Benchmark for cubic Pb2Sb2O7

Volume: lab: 12.78 Å³/atom (diffraction) | calculated: DFT-r2SCAN 13.98 Å³/atom; SevenNet-0 (machine-learned potential) 14.53 Å³/atom; PET-MAD-S 1.6 (machine-learned potential) 14.04 Å³/atom; PET-OMAD-S (machine-learned potential) 14.09 Å³/atom; DFT-PBE 14.55 Å³/atom
Lattice constant a: lab: 10.4 Å (cubic E8_1) | calculated: DFT-PBE 10.86 Å; DFT-r2SCAN 10.72 Å